{"compound": "Hg3Be5S7Se", "space_group": "P3m1", "system": "+0.8% (10-10) biaxial strain", "method": "r2SCAN meta-GGA", "calculated band gap E_g [eV]": 0.54}
{"compound": "TiCr2NbO8", "space_group": "C222", "system": "at 6 GPa", "method": "HSE06 hybrid DFT", "calculated band gap E_g [eV]": 0.00}
{"compound": "Rb2NaCoH6", "space_group": "P-3m1", "method": "HSE06 hybrid DFT", "calculated band gap E_g [eV]": 4.20}
{"compound": "SiCl2F3At", "space_group": "Cmce", "system": "at 0.5 GPa", "method": "HSE12s+SOC", "calculated band gap E_g [eV]": 3.13}
{"compound": "β-MgMoO4", "space_group": "C2/m", "system": "+3% uniaxial strain along [100]", "method": "r²SCANh", "calculated band gap E_g [eV]": 5.06, "measured": "MgMoO4 (C2/m): optical gap 4.97 eV (the energy at which the edge's Urbach tails converge, from 100 to 500 K, by optical absorption, on a single crystal)"}
{"compound": "HgPb2Sn3Te5Se", "space_group": "Cm", "method": "r2SCAN meta-GGA", "calculated band gap E_g [eV]": 0.00}
{"compound": "Mn5Ga2Ge", "space_group": "I-4m2", "system": "+2% (001) biaxial strain", "method": "HSE06 hybrid DFT", "remark": "not the ground state", "calculated band gap E_g [eV]": 0.00}
{"compound": "famatinite-type Cu3SbSe4", "system": "-1% uniaxial deformation along [001]", "method": "DFT (PBEsol)", "calculated band gap E_g [eV]": 0.00, "measured": "unstrained Cu3SbSe4 (I-42m): band gap 0.3 eV"}
{"compound": "Fe2Pt2Pd5", "space_group": "C2/m", "system": "ferromagnetic (010) planes stacked antiferromagnetically", "method": "OFR2", "calculated band gap E_g [eV]": 0.00}
{"compound": "TaAs2SbO10", "space_group": "Fmm2", "system": "at 8 GPa", "method": "DFT-LDA", "remark": "doubtful: the gap is so narrow that the bands may be crossed or inverted", "calculated band gap E_g [eV]": 0.05}
{"compound": "PbSn3TeSe3", "space_group": "Amm2", "method": "r2SCAN meta-GGA", "calculated band gap E_g [eV]": 0.00}
{"compound": "Ta4CoRh", "space_group": "F-43m", "method": "DFT (PBEsol)", "remark": "not the ground state; doubtful", "calculated band gap E_g [eV]": 0.00}
{"compound": "Mg2CdS2Te", "space_group": "Cmc2_1", "system": "ε_biax = +4.5% in the (001) plane, all other strains zero", "method": "r²SCANh", "calculated band gap E_g [eV]": 2.82}
{"compound": "ordered Ta0.5Nb0.5VSe3", "space_group": "R3", "method": "PBEsol+DMFT", "calculated band gap E_g [eV]": 0.00}
{"compound": "Sc3CoGa3Ge2", "space_group": "P-62m", "system": "+0.75% uniaxial deformation along [1-100]", "method": "AM05", "calculated band gap E_g [eV]": 0.00}
{"compound": "Cu4ZrSnSe6", "space_group": "Cm", "method": "HSE06 hybrid DFT", "calculated band gap E_g [eV]": 0.65}
{"compound": "Na2ReF6", "space_group": "P-3m1", "method": "HSE06 hybrid DFT", "calculated band gap E_g [eV]": 3.72}
{"compound": "ordered Sn0.1Ge0.3Si0.6", "space_group": "I-4m2", "method": "HSE06 hybrid DFT", "calculated band gap E_g [eV]": 0.88}
{"compound": "Cs8AgAuBr6", "space_group": "Immm", "method": "r²SCANh", "calculated band gap E_g [eV]": 2.96}
{"compound": "wurtzite zinc sulphide", "system": "+1.2% shear deformation between [1-100] and [11-20]", "method": "HSE06 hybrid DFT", "calculated band gap E_g [eV]": 3.33, "measured": "unstrained ZnS (2H, P63mc): band gap 3.91 eV (2 K, gap at Gamma)"}
{"compound": "Co2NiPd", "space_group": "P2_1/m", "system": "at the lattice parameters of Co2NiCu", "method": "HSE06 hybrid DFT", "remark": "doubtful: the cell isn't fully relaxed", "calculated band gap E_g [eV]": 0.00}
{"compound": "Rb4HfSe4", "space_group": "I-42m", "method": "MS-PBEl", "calculated band gap E_g [eV]": 2.78}
{"compound": "Ga3PAs2", "space_group": "I-4m2", "system": "at the lattice parameters of In3PAs2", "method": "PBE0", "calculated band gap E_g [eV]": 0.31}
{"compound": "ordered HfPtS1.5Se2.5", "space_group": "P3m1", "system": "under 2 GPa pressure", "method": "HSE12s", "calculated band gap E_g [eV]": 0.41}
{"compound": "carbon monoxide", "space_group": "Pnma", "method": "DFT-LDA", "calculated band gap E_g [eV]": 5.38}
{"compound": "ordered AgIn0.5Al0.5STe0.5Se0.5", "space_group": "P1", "method": "TPSSh", "calculated band gap E_g [eV]": 1.53}
{"compound": "W2O5", "space_group": "C2/c", "system": "-3% biaxial strain in the (001) plane, other dimensions held", "method": "r2SCAN meta-GGA", "calculated band gap E_g [eV]": 0.00}
{"compound": "GaAlSTeSe", "space_group": "P1", "system": "P1 ordering, 71% unlike pairs", "method": "r2SCAN meta-GGA", "calculated band gap E_g [eV]": 2.42}
{"compound": "In2CuTiS4", "space_group": "Amm2", "method": "DFT (PBEsol)", "calculated band gap E_g [eV]": 0.00}
{"compound": "L12 VIr3", "system": "under 2 GPa pressure", "method": "HISS+SOC", "calculated band gap E_g [eV]": 0.00}
{"compound": "ordered Si0.5Sn0.5", "space_group": "P-3m1", "system": "+2% [11-20] uniaxial strain, lateral dimensions fixed", "method": "GW (G0W0@r²SCAN)", "remark": "doubtful", "calculated band gap E_g [eV]": 0.55}
{"compound": "Li2YScS4", "space_group": "P2/m", "method": "LMBJ", "calculated band gap E_g [eV]": 2.36}